DFT results

alpha-Si3N4 | PBE+D3(BJ) (remark: doubtful: it includes the strain energy of another functional's geometry) | formation energy: -1.21 eV/atom [observed: formation enthalpy = -828.7 kJ/mol (powder, 298.15 K, fluorine combustion calorimetry)]
ordered Al1.25In0.75NP (space group Cm) | PBE+D3(BJ) (remark: doubtful: it includes the strain energy of another functional's geometry) | formation energy: -0.44 eV/atom
In4 Ni1 O8 Zn1 (space group F-43m) | PBEsol | formation energy: -1.42 eV/atom
skippenite (Bi2Se2Te) (space group R-3m), 2D form, 1-layer | r2SCAN+D3(BJ) | formation energy: -0.29 eV/atom
Co3 Fe2 Ni2 Pt1 (space group R3m) | PET-OMat-S (machine-learned potential) | formation energy: 0.03 eV/atom
Na4 O5 Te1 (space group P-1) | PBE | formation energy: -1.55 eV/atom
ordered Hf0.5Zr0.5O2 (space group C2/m) | SevenNet-l3i5 (machine-learned potential) | formation energy: -3.45 eV/atom
Al2 O3 (space group R-3) | r2SCAN (remark: doubtful: it includes the strain energy of another functional's geometry) | formation energy: -3.29 eV/atom [observed: Al2 O3 (α, R-3c): formation enthalpy = -1671 kJ/mol (298 K)]
SnSiO4 (space group P21) | MACE-MPA-0 (machine-learned potential) | formation energy: -2.23 eV/atom
B2 Nb1 Sc1 (space group Pmn2_1) | r2SCAN | formation energy: -0.67 eV/atom
ordered Ga0.5Al0.5P (space group Pmc2_1) | PBE+D3 (remark: doubtful: it includes the strain energy of another functional's geometry) | formation energy: -0.53 eV/atom
In2 Te5 (space group Cmc2_1) | PBEsol+D3 (remark: doubtful: it includes the strain energy of another functional's geometry) | formation energy: -0.18 eV/atom [observed: In2 Te5 (phase not stated): formation enthalpy = -175.3 kJ/mol, or -0.2596 eV/atom (298.15 K)]
ordered Hf0.5Zr0.5SeTe (space group C2/m), 2D form, 1-layer | rev-vdW-DF2 | formation energy: -1.02 eV/atom
Al6 Ca2 O13 Sr2 (space group Fmm2) | PW91 (remark: doubtful: it includes the strain energy of another functional's geometry) | formation energy: -3.05 eV/atom
C1 N1 Ti2 (space group P-3m1) | PET-OMat-S (machine-learned potential) | formation energy: -1.16 eV/atom
Sb1 Sc1 Se2 Te1 (space group R3m), 2D form, 1-layer | PBE+D3(BJ) | formation energy: -0.73 eV/atom
SnPb2SiCGe3 (space group Amm2) | r2SCAN (remark: doubtful: it includes the strain energy of another functional's geometry) | formation energy: 0.47 eV/atom
MnPdSi (space group P-62m) | MACE-MPA-0 (machine-learned potential) | formation energy: -0.45 eV/atom
Li2PdO2 (space group Immm) | r2SCAN | formation energy: -1.50 eV/atom
ordered Mg0.5Cd0.25Zn0.25O (space group R3m) | vdW-DF | formation energy: -2.16 eV/atom
Ge1 S2 Sb2 Te2 (space group R3m) | LDA | formation energy: -0.19 eV/atom
ordered Ta0.5Nb0.5Ru (space group P4/mmm) | PBE | formation energy: -0.27 eV/atom
ordered Cd0.4Zn0.6S0.6Se0.4 (space group R3m) | PBE (remark: doubtful: it includes the strain energy of another functional's geometry) | formation energy: -0.69 eV/atom
Bi1 Ge1 Sb1 Te4 (space group R3m), 2D form, 1-layer | LDA | formation energy: -0.08 eV/atom